| crystal | symmetry | case | theory | remark | result | lab value |
|---|---|---|---|---|---|---|
| monoclinic C4 Mo1 Si3 | Cm | neutral antisite silicon on the carbon sublattice (SiC) (site 8 of 8), 32-atom supercell | DFT-LDA | - | N(E) within ~0.4 eV of E$_F$ 0.233 states/eV per atom | - |
| tetragonal zirconia | - | - | GGA-PBEsol | - | electron effective mass m* 0.76 mₑ | - |
| hexagonal Mo1 S2 Se2 Ta1 | P$\bar{6}$m2 | iodine on the selenium site (ISe), substituted fraction x = 1/8 | PBE+D3(BJ) | - | unit cell dimension a 3.299 Å; average bond length at the dopant site (3 nearest neighbors) 2.729 Å; ΔV$_{atom}$/V$_{atom}$ 0.735 % | - |
| CoAgCu | I4mm | (110) surface, 7.4 Å film | PW91 | - | workfunction 4.26 eV | - |
| trigonal Ni1 Sn2 Zn1 | P$\bar{3}$m1 | silver on the zinc site (AgZn), doped with 16.7% silver and biaxially strained by -2% in the (0001) plane | GGA-PBE | - | N(E) within ~0.4 eV of E$_F$ 0.394 states/eV per atom | - |
| trigonal Al1 Ga1 Sb2 | P3m1 | - | DFT-LDA | doubtful: it includes the strain energy of another functional's geometry | alloy formation enthalpy from the P63mc parent compounds AlSb and GaSb 2.904 meV per atom | - |
| monoclinic As1 S2 Sb2 | C2/m | (110)-oriented surface, 11.0 Å thick film | revPBE+D3(BJ) | - | IP 5.08 eV | - |
| rhombohedral GST124 (GeSb$_2$Te$_4$) | R3m | 2D form, 2-layer | rVV10 | - | cleavage energy E$_{cl}$ 0.50 J m⁻² | - |
| Zn5S4Se | R3m | Li substituting for Zn (site 2 of 5), 5% Li | GGA-PBE | - | unit cell dimension a 3.864 Å; c 47.94 Å; average bond length at the dopant site (4 nearest neighbors) 2.422 Å; ΔV$_{atom}$/V$_{atom}$ -0.436 % | - |
| Ge3 H2 Sn3 | - | 2D form, outermost H replaced by F | GGA-PBE | - | workfunction 6.60 eV | - |
| L12 Fe$_3$Ni | - | - | MACE-MPA-0 (machine-learned potential) | doubtful: the cell and its end members may not have kept one structure | mixing energy relative to Fe and Ni in the Fm$\bar{3}$m structure -45.73 meV per atom | - |
| L10 PtPd | P4/mmm | neutral Pd vacancy, under -0.75% of biaxial strain in the (001) plane, 32-atom cell | GGA-PBE | doubtful | N(E) within ~0.4 eV of E$_F$ 1.519 states/eV per atom | - |
| Bi2O2Se | I4/mmm | (101) surface, 3.7 Å film | r2SCAN+rVV10 | - | E$_{vac}$ − E$_{CBM}$ 3.34 eV | - |
| trigonal Al2 Si1 | P$\bar{3}$m1 | (10$\bar{1}$0)-oriented surface, 17.2 Å thick film | GGA-PBE | - | mean nearest-neighbour distance 2.710 Å; geometric slab thickness excluding atomic radii 16.31 Å; closest atom–atom distance 2.665 Å | - |
| TiIrO4 | Cmmm | (010) surface, 6.5 Å film | RPBE | - | N(E) within ~0.2 eV of E$_F$ 0.621 states/eV per atom | - |
| tetragonal zirconium titanate (ZrTiO$_4$) | I$\bar{4}$m2 | - | GGA-PBE | - | unit cell dimension a 3.912 Å; c 10.25 Å; crystal density 4.299 g/cm3; mean nearest-neighbour distance 1.995 Å; closest atom–atom distance 1.982 Å | ZrTiO4 (orthorhombic, Pbcn): density = 5.06 g/cm³ |
| monoclinic Co4 Ni3 Si4 V1 | Pm | aluminum on the nickel site (Al$_{Ni}$) (site 2 of 3), substituted fraction x = 1/6 | GGA-PBEsol | - | unit cell dimension a 5.000 Å; cell length b 3.526 Å; c 7.426 Å; average bond length at the dopant site (13 nearest neighbors) 2.590 Å; ΔV$_{atom}$/V$_{atom}$ 1.810 % | - |
| tr3-calcium disilicide | - | (10$\bar{1}$1)-oriented surface, 19.4 Å thick film | revPBE | - | workfunction 3.66 eV | - |
| rock-salt cesium bromide | Fm$\bar{3}$m | (001)-oriented surface, 10.8 Å thick film | HSE06 hybrid DFT | - | IP 6.41 eV | CsBr (Pm-3m): ionisation energy = 7.29 eV (photoelectric threshold) |
| rhombohedral dibarium nitride (Ba$_2$N) | R$\bar{3}$m | (11$\bar{2}$0)-oriented surface, 3.9 Å thick film | r2SCAN meta-GGA | doubtful: it includes the strain energy of another functional's geometry | surface energy per unit area 0.21 J m⁻² | - |
| tetragonal tin nitride (Sn$_3$N$_4$) | I4$_1$/amd | aluminum on the tin site (AlSn) (4-fold site), substituted fraction x = 1/12 | MACE-MPA-0 (machine-learned potential) | - | substitution energy -2.11 eV | - |
| TlBi | F-43m | (110) surface, 9.7 Å film | r2SCAN+SOC | doubtful: it includes the strain energy of another functional's geometry | surface energy per unit area 0.24 J m⁻² | - |
| monoclinic S1 Se7 Ti4 | Pm | arsenic on the selenium site (AsSe) (site 7 of 7), substituted fraction x = 1/28 | r2SCAN meta-GGA | - | N(E) within ~0.4 eV of E$_F$ 0.290 states/eV per atom | - |
| zinc-blende scandium nitride | - | - | GGA-PBEsol | - | static relative permittivity 13.2 | ScN (Fm-3m): static permittivity = 29.5 (film, spectroscopic ellipsometry) |
| trigonal Ge2 Se1 Sn1 Te2 | P3m1 | - | GGA-PBE | doubtful | directionally averaged hole effective mass (harmonic mean) 0.199 mₑ | - |
| tetragonal Ca1 Cl1 P1 Sr1 | P4/mmm | (110)-oriented surface, 12.1 Å thick film | GGA-PBEsol | - | surface energy per unit area 0.34 J m⁻² | - |
| monoclinic Al1 As1 Ga1 In2 P3 | Cm | - | GW (G₀W₀@PBE) | - | calculated electronic band gap 1.39 eV | - |
| rhombohedral Al3 Co3 Nb1 Ti1 | R$\bar{3}$m | nickel on the cobalt site (NiCo), substituted fraction x = 1/12 | vdW-DF-C09 | doubtful | net μ$_{spin}$ per cell 0.194 Bohr magnetons | - |
| rhombohedral Se2 Sn1 Zn1 | R3m | - | MACE-MPA-0+D3(BJ) (machine-learned potential) | - | volume 26.8 Å³ per atom | - |
| GaAl3N4 | P3m1 | neutral Al vacancy (site 2 of 3), 32-atom cell | r2SCAN meta-GGA | - | calculated largest energy gap near the Fermi level 1.607 eV; calculated E$_{LUMO}$ − E$_{HOMO}$ 0.546 eV | GaAl3N4 (alloy, P63mc): band gap = 5.2 eV (film, doped, 295 K, photoluminescence) |
| In2GaP3 | Imm2 | (010) surface, 12.1 Å film | r2SCAN meta-GGA | - | IP 5.28 eV | - |
| TiSiO4 | Cmmm | (010) surface, 9.5 Å film | MACE-MPA-0+D3(BJ) (machine-learned potential) | - | surface energy per unit area 1.35 J m⁻² | - |